tetragonal Mg2GeO4 (space group #139)
functional: r2SCAN
mean atomic volume: 10.3 A^3/atom
measured: Mg2GeO4 (Fd-3m): volume 10.01 Å³/atom (diffraction)

BaCdBi2 (space group I4/mmm)
functional: r2SCAN+rVV10
mean atomic volume: 33.4 A^3/atom

Y3Ni6Ga2 (space group Im-3m)
functional: r2SCAN
mean atomic volume: 15.8 A^3/atom

triclinic Mg3BaGeN4 (space group #2)
functional: HSE06
mean atomic volume: 13.5 A^3/atom

cubic SnCuLi2 (space group #225)
functional: r2SCAN
mean atomic volume: 15.2 A^3/atom
measured: SnCuLi2 (F-43m): volume 15.49 Å³/atom (diffraction)

orthorhombic VMg2BiO6 (space group #63)
functional: r2SCANh
mean atomic volume: 13.2 A^3/atom

orthorhombic RuNi2Ta (space group #63)
functional: r2SCAN
mean atomic volume: 12.9 A^3/atom

rhombohedral HgMgTe2 (space group #160)
functional: HSE06+D3
mean atomic volume: 32.7 A^3/atom

monoclinic Ir2Mg3La4 (space group #10)
functional: r2SCAN
mean atomic volume: 28.0 A^3/atom

cubic Al2Tm (space group #227)
functional: r2SCAN
mean atomic volume: 19.4 A^3/atom

CaAl(HPO4)(PO4)·2H2O (space group P21)
functional: r2SCAN+rVV10
mean atomic volume: 10.8 A^3/atom

monoclinic As2TeS6 (space group #12)
functional: r2SCAN+D4
mean atomic volume: 21.4 A^3/atom

thiospinel Rh2NiS4
functional: r2SCAN+rVV10
mean atomic volume: 16.0 A^3/atom

WCr2 (space group I4/mmm)
functional: r2SCAN
mean atomic volume: 13.4 A^3/atom

orthorhombic VNb3 (space group #63)
functional: r2SCAN
mean atomic volume: 17.2 A^3/atom

tetragonal Sn2Rh2Ca (space group #129)
functional: r2SCAN
mean atomic volume: 21.3 A^3/atom

tetragonal Be8FeGe3Si4P16 (space group #82)
functional: r2SCAN
mean atomic volume: 17.0 A^3/atom

tetragonal SmLiSe2 (space group #141)
functional: r2SCAN+rVV10
mean atomic volume: 24.1 A^3/atom

orthorhombic AgTlSe (space group #62)
functional: r2SCAN+rVV10
mean atomic volume: 24.1 A^3/atom
measured: volume 25.11 Å³/atom (diffraction)

rhombohedral SnPbTe2 (space group #166)
functional: r2SCAN+rVV10
mean atomic volume: 33.0 A^3/atom

SrCu2Zn3 (space group P6/mmm)
functional: r2SCAN
mean atomic volume: 17.2 A^3/atom

monoclinic OsMgO4 (space group #14)
functional: r2SCAN
mean atomic volume: 10.8 A^3/atom

hexagonal Rh6SrB4 (space group #191)
functional: r2SCAN
mean atomic volume: 14.1 A^3/atom

Fe5Ga2Si (space group P4/mmm)
functional: r2SCAN
mean atomic volume: 12.1 A^3/atom

tetragonal Ga24Nb7Sb (space group #123)
functional: r2SCAN
mean atomic volume: 16.2 A^3/atom

miassite (Rh17S15)
functional: revTPSS
mean atomic volume: 15.1 A^3/atom

triclinic Zn4Cd8Mg4Te15S (space group #1)
functional: HSEsol
mean atomic volume: 31.4 A^3/atom

monoclinic GaCdCuTe3 (space group #8)
functional: r2SCAN+rVV10
mean atomic volume: 29.4 A^3/atom

orthorhombic FeZrP (space group #62)
functional: vdW-DF-cx
mean atomic volume: 13.7 A^3/atom

orthorhombic SrCaC2O6 (space group #26)
functional: r2SCAN+rVV10
mean atomic volume: 11.8 A^3/atom
measured: volume 12.24 Å³/atom (diffraction)

orthorhombic Zn5Mn3 (space group #65)
functional: r2SCAN
mean atomic volume: 14.1 A^3/atom

HfIr2 (space group Cmmm)
functional: r2SCAN
mean atomic volume: 16.0 A^3/atom